Simulation summary

Crystal & Space group & System & Theory & Remark & Theoretical band gap [eV] & expt. \\
\hline
SnSi5Ge6 & No. 6 & shear strain of +5.4% between the [010] and [100] directions & GFN1-xTB (tight binding) & doubtful: so small a gap may close between the k-points & 0.07 & - \\
Co-Au-In-Al compound CoAuIn2Al2 & No. 166 & - & DFT (r2SCAN) & - & 0.00 & - \\
tungsten molybdenum niobium telluride WMo2NbTe8 & No. 6 & - & rSCAN & - & 0.00 & - \\
CsICl2 & R-3m & +3% shear strain between [0001] and [1-100] & PBE0@PBE & - & 4.03 & - \\
LiI & Fm-3m & at 2 GPa & DFT-PBE & - & 4.36 & LiI (Fm-3m) at ambient pressure: band gap = 5.9 eV \\
molybdenum iron boride MoFeB2 & No. 26 & (100)-plane biaxial strain: -1% & DFT-PBEsol & - & 0.00 & - \\
ZnTe (zinc telluride) & No. 180 & - & GW (G0W0 from PBE) & - & 0.85 & ZnTe (F-43m): band gap = 2.39 eV (2 K) \\
KAuSeO6 & No. 149 & at a pressure of 12 GPa & GW (G0W0 from PBE) & - & 3.07 & - \\